- Cu₃Ti (No. 221): EAM (force field) volume 13 Å³/atom
- C₁₇H₂₂B₁₀ (No. 2), at a pressure of 0.5 GPa: HSE06+D3(BJ) (remark: doubtful: the cell isn't fully relaxed) volume 9 Å³/atom; vs expt.: C17H22B10 (P-1) at ambient pressure: volume = 9.63 Å³/atom (293 K, diffraction)
- cubic perovskite BaO₃Zr: PBEsol volume 15 Å³/atom; vs expt.: volume = 14.73 Å³/atom (diffraction)
- Bi₂FeO₆Ru (No. 8): PBEsol volume 13 Å³/atom